First-principles data

CuGeInSe4 (space group I-4, #82) by r2SCAN+rVV10 → calculated least direct gap 1.04 eV
NiScTeO6 (space group P42nm) by r2SCAN+U → calculated least direct gap 0.42 eV, calculated band gap with spin-orbit coupling 0.39 eV
AgAlTeS (space group I212121) by r2SCAN+rVV10 → calculated least direct gap 1.66 eV, calculated band gap with spin-orbit coupling 1.42 eV
Sr2VWO6 (space group C2/m) by r2SCAN+U → calculated least direct gap 0.93 eV, calculated band gap with spin-orbit coupling 0.91 eV
Sr2Cu2ZnO2S2 (space group I4/mmm) by r²SCAN → calculated least direct gap 1.56 eV
BCu2GaS4 (space group I-4, #82) by r²SCAN → calculated least direct gap 2.20 eV
O6Si2Ti (space group C2/c, #15) by r²SCAN → calculated least direct gap 3.91 eV
HgZnS2 (space group P-4m2) by r²SCAN → calculated least direct gap 0.91 eV, calculated band gap with spin-orbit coupling 0.89 eV
ordered BeTe0.6Se0.4 (space group I-4m2, #119) by r²SCAN → calculated least direct gap 2.37 eV, calculated band gap with spin-orbit coupling 2.06 eV
α-O7Sr2V2 (space group P-1, #2) by r²SCAN → calculated least direct gap 3.86 eV; vs experimental value: band gap = 2.97 eV (powder, UV-visible absorption edge)
La4N2STe2 (space group C2/m, #12) by r2SCAN+rVV10 → calculated least direct gap 0.83 eV, calculated band gap with spin-orbit coupling 0.74 eV
MoO6Sr4 (space group C2/c, #15) by r2SCAN+U → calculated least direct gap 1.53 eV
Li2SrGeS4 (space group I-42m) by r²SCAN → calculated least direct gap 2.56 eV; vs experimental value: band gap = 3.75 eV (powder, optical absorption edge)
CaF6Pb (space group Fm-3m, #225) by r²SCAN → calculated least direct gap 4.52 eV, calculated band gap with spin-orbit coupling 4.54 eV
Nd3O12Sb5 (space group I-43m, #217) by r²SCAN (remark: 4f levels left out) → calculated least direct gap 3.64 eV, calculated band gap with spin-orbit coupling 3.62 eV, calculated least direct gap with spin-orbit coupling 3.62 eV
PSSe3Y (space group P-1, #2) by r2SCAN+rVV10 → calculated least direct gap 1.65 eV
Rb2Zn3S4 (space group Ibam) by r²SCAN → calculated least direct gap 3.29 eV
K3ScV2O8 (space group P-3m1) by r²SCAN → calculated least direct gap 3.64 eV
AgMnO4 (space group P21/c) by r²SCAN → calculated least direct gap 0.75 eV
Ca2O9V2 (space group C2/c, #15) by r²SCAN → calculated least direct gap 2.63 eV
ordered Ba0.5Ca0.5Te2 (space group P4/nbm, #125) by r2SCAN+rVV10 → calculated least direct gap 1.20 eV, calculated band gap with spin-orbit coupling 0.44 eV
orthorhombic Al2O12W3 by r²SCAN → calculated least direct gap 5.08 eV, calculated band gap with spin-orbit coupling 4.98 eV
BaO7Te2Zn (space group Ama2, #40) by r²SCAN → calculated least direct gap 2.47 eV, calculated band gap with spin-orbit coupling 2.44 eV
AgCuF4 (space group P21/c) by r²SCAN → calculated least direct gap 0.31 eV